We ran DFT (PBE) on Pb2SSe (space group P4/mmm) and found that its volume per atom is 28.5 Å3/atom.

We ran PET-OMat-S (machine-learned potential) on IrNiSi2 (space group P4mm) (remark: without LO-TO splitting) and found that its highest-frequency Γ mode without LO–TO splitting is 394 1/cm.

We ran HSE06@PBE on a 2D sheet of ZrSnN2Cl2 (ε_biax = -1% in plane) and found that its valence band maximum below the vacuum level is 7.76 eV.

When SbAs (space group Pm-3m, No. 221) is calculated with DFT (PBE), the formation energy from the elements is 0.33 eV atom⁻¹.

When BaPbZr2O6 (space group Pmm2) (+1.5% biaxial strain in the (100) plane) is calculated with DFT (PBE), the volume per atom is 15.4 Å3/atom.

When Sc2CO5 (space group Imm2, No. 44) is calculated with SevenNet-l3i5+D3(BJ) (machine-learned potential), the lowest optical-branch frequency at the BZ center (negative for an imaginary mode) is -260.3 1/cm.

We ran DFT (PBE) on Na3H6VO7 (space group R3, No. 146) and found that its volume per atom is 9.8 Å3/atom.

When PdPtPI (space group P3m1, No. 156) is calculated with r2SCAN meta-GGA (remark: doubtful), the average Fermi velocity is 3.088 10⁵ m/s.

When Li2BiAsF12 (space group P-1, No. 2) (uniaxially strained by +1% along [001]) is calculated with SevenNet-l3i5 (machine-learned potential), the E_strained − E_unstrained is 0.101 meV/atom and the applied uniaxial stress (σ > 0 for tension) is 0.233 GPa.

We ran DFT (PBEsol) on Ni (+0.75% isotropic strain within the (111) plane) and found that its volume per atom is 10.5 Å3/atom. When unstrained Ni (Fm-3m) is measured, the volume is 10.94 Å³/atom (293 K, diffraction).

We ran rev-vdW-DF2 on Ta2NbVC2 (space group P3m1) (remark: doubtful: it includes the strain energy of another functional's geometry) and found that its formation energy from the elements is -0.54 eV atom⁻¹.

When hexagonal ZnSe is calculated with r2SCAN meta-GGA, the electron band mass is 0.13 mₑ. As measured, ZnSe (cubic, F-43m) has an electron mass of 0.17 m_e.